We ran r2SCAN meta-GGA on MgTiAu2Si2 [P-6m2] and found that its V/N is 16.7 Å3/atom.
We ran rev-vdW-DF2 on ZnCd5Se3STe2 [Cm, no. 8] and found that its V/N is 30.1 Å3/atom.
We ran rVV10 on SnMoS4 [Cm] and found that its V/N is 21.4 Å3/atom.
We ran DFT-LDA on SnSi6C [P-42m] and found that its V/N is 18.2 Å3/atom.
We ran r2SCAN meta-GGA on Rh2Mg [Fd-3m, no. 227] and found that its V/N is 15.8 Å3/atom.
When BaCaBeSb2 [Cmc21] is calculated with SevenNet-0 (machine-learned potential), the V/N is 30.4 Å3/atom.
When AgZnZr [I4mm, no. 107] is calculated with DFT (PBEsol), the V/N is 17.3 Å3/atom.
When Mg3N2 [P63/mmc, no. 194] (+1% isotropic strain within the (0001) plane) is calculated with PET-MAD-S 1.6 (machine-learned potential), the V/N is 12.6 Å3/atom.
We ran MS2 on GaCsPH [P3m1, no. 156] and found that its V/N is 23.3 Å3/atom.
We ran r2SCAN meta-GGA on LuSeH [P-6m2, no. 187] and found that its V/N is 15.5 Å3/atom.
When K2RbOCl [P4/mbm, no. 127] is calculated with DFT (PBEsol), the V/N is 27.4 Å3/atom.
We ran r2SCAN+rVV10 on Co2B [C2/m, no. 12] and found that its V/N is 8.7 Å3/atom. As measured, Co2B (I4/mcm) has a volume of 8.85 Å³/atom (diffraction).
We ran r2SCAN+D3(BJ) on Al5GaP5As [Cm, no. 8] (-1% isotropic strain within the (001) plane) and found that its V/N is 20.3 Å3/atom.
When Al2Cd3ZnSr2Si2 [C2, no. 5] is calculated with r2SCAN+D3(BJ), the V/N is 21.9 Å3/atom.
When Ni4RhTa [F-43m, no. 216] (-1.5% isotropic strain within the (001) plane) is calculated with DFT (PBEsol), the V/N is 11.6 Å3/atom.
We ran DFT (PBEsol) on Zn3CaSeTe3 [R3m, no. 160] and found that its V/N is 29.5 Å3/atom.
When Zn2PtSc3 [P-3m1, no. 164] is calculated with r2SCAN meta-GGA, the V/N is 18.1 Å3/atom.
When AgPdSc2 [Immm, no. 71] is calculated with HISS, the V/N is 19.1 Å3/atom.
When As2SSe2 [R-3m, no. 166] (+1.5% isotropic strain within the (0001) plane) is calculated with r2SCAN+D3(BJ), the V/N is 22.4 Å3/atom.
We ran DFT (PBEsol) on GaWCN [P3m1] and found that its V/N is 12.1 Å3/atom.
We ran BEEF-vdW on Lu3AsS2 [P-3m1, no. 164] and found that its V/N is 21.0 Å3/atom.
When PtIn2 [Fm-3m] (-1.2% biaxial strain in the (111) plane) is calculated with LAK, the V/N is 22.9 Å3/atom. In the lab, unstrained PtIn2 (Fm-3m) shows a volume of 21.37 Å³/atom (diffraction).
When InAl3Se4 [Pm-3m, no. 221] is calculated with r2SCAN meta-GGA, the V/N is 21.6 Å3/atom.
We ran DFT-LDA on MnScAlS2Se2 [P1] and found that its V/N is 23.4 Å3/atom.